With DFT-r2SCAN, we obtain for a (2 1 1)-oriented YB6 surface (Pm-3m) a surface formation energy of 1.99 J/m^2.

With r²SCAN+U, we obtain for KTiF5 (Imma) an E_f of -3.54 eV/atom.

With r²SCAN+rVV10, we obtain for U3O7(OH)4 (P1) a magnetization M of 0.00 μB/atom.

Calculations on WMoNi2Ir2 (P21/m) with DFT (LDA) yield a theoretical density of 16.67 g/cc and a N(EF) of 0.89 per eV per atom.

Calculations on LiMnCrF6 (P42nm) with DFT-HSE06 yield an average volume per atom of 11.6 Å^3/atom.

With DFT-r2SCAN, we obtain for Sc3Nb2Si4 (P21/c) an average volume per atom of 17.3 Å^3/atom.

Calculations on RbKIBr (R3m) with DFT-PBE yield a calculated energy gap of 3.73 eV.

Calculations on KNaZnTe2 (C2/m) with DFT-PBE yield a calculated minimum vertical gap between the valence and conduction bands of 1.89 eV.

Calculations on Pt3Tl2Sn (P63/mmc) with r²SCAN+rVV10 yield a magnetization M of 0.00 μB/atom.

Calculations on LiMn2TeO6 (Pc) with DFT-PBE yield an average volume per atom of 11.5 Å^3/atom.

With r²SCAN+rVV10, we obtain for BaBiO2Cl (P-4m2) a calculated energy gap of 3.59 eV. In the lab, BaBiO2Cl (Cmcm) shows a band gap of 3.71 eV (powder, UV-vis diffuse reflectance).

With DFT-PBE, we obtain for BeBON (P3m1) a bulk modulus B0 of 280 GPa.

With r²SCAN+rVV10, we obtain for FeCoSi (P3m1) an average volume per atom of 10.6 Å^3/atom.

With r²SCAN+rVV10, we obtain for Co(SCN)2 (P-1) a theoretical density of 2.74 g/cc, a formation energy with respect to competing phases of 356 meV atom⁻¹ and a cohesive energy of the solid of 5.04 eV/atom. In experiments on Co(SCN)2 (C2/m), the density is 1.955 g/cm³.

With r²SCAN+rVV10, we obtain for VBrCl (Pc) a maximum local magnetic moment of 2.48 Bohr magnetons, a magnetization of 0.00 T and an energy of the lowest non-ferromagnetic order relative to the ferromagnetic state of -121 meV per magnetic atom.

With DFT-HSE06, we obtain for Na2CuSb (F-43m) an average volume per atom of 20.5 Å^3/atom.

With DFT-HSE06, we obtain for NaNi4O4F (I4/mmm) a calculated energy gap of 4.27 eV.

Calculations on Li4CaS3 (P-43m) with r²SCAN+rVV10 yield a theoretical density of 1.58 g/cc, a formation energy with respect to competing phases of 459 meV atom⁻¹ and a cohesive energy of the solid of 3.54 eV/atom.

With DFT-r2SCAN, we obtain for SrPdF6 (R-3m) a theoretical density of 4.89 g/cc and a cohesive energy of the solid of 3.97 eV/atom.

With DFT-HSE06, we obtain for Tl2Hg3Se4 (C222) a calculated energy gap of 1.22 eV. In experiments on Tl2Hg3Se4 (C2/c), the optical gap is 1.57 eV (at an unstated temperature).

Calculations on CuTh2Te6 (Pm) with r²SCAN+rVV10 yield a theoretical density of 7.65 g/cc, a formation energy with respect to competing phases of 17 meV atom⁻¹, a cohesive energy of the solid of 4.56 eV/atom and a N(EF) of 0.10 per eV per atom.

Calculations on Ca2Ir3Pt6B6 (P6/mmm) with DFT-r2SCAN yield a magnetization M of 0.00 μB/atom.

Calculations on NdSbTe (P4/nmm) with r²SCAN+rVV10 yield a theoretical density of 7.31 g/cc, a formation energy with respect to competing phases of -95 meV atom⁻¹ and a N(EF) of 0.22 per eV per atom.

Calculations on CsAgH2 (I4/mcm) with DFT-r2SCAN yield a high-frequency dielectric constant ε∞ (r2SCAN) of 3.66.

With DFT-r2SCAN, we obtain for Sr2CaMgSi2 (P21/m) an average volume per atom of 27.9 Å^3/atom.

With DFT-r2SCAN, we obtain for TiB2 (Cmmm) an average volume per atom of 8.5 Å^3/atom. In experiments on TiB2 (P6/mmm), the volume is 8.55 Å³/atom (diffraction).

Calculations on Ti6InPb (P4/mmm) with DFT-r2SCAN yield an E_f of -0.15 eV/atom.

With DFT-r2SCAN, we obtain for Cs2OsO5 (P63/mmc) a theoretical density of 5.05 g/cc and a cohesive energy of the solid of 4.44 eV/atom.

Calculations on HgPtSe3 (P-31c) with r²SCAN+rVV10 yield an average volume per atom of 23.1 Å^3/atom.

With DFT-HSE06, we obtain for CsRbGeF6 (P3m1) an average volume per atom of 18.5 Å^3/atom.

Calculations on NaScIn2F6 (Fm-3m) with DFT-HSE06 yield a calculated energy gap of 4.26 eV.

With DFT-HSE06, we obtain for TlAlSi2S6 (I4/mcm) a calculated minimum vertical gap between the valence and conduction bands of 3.66 eV.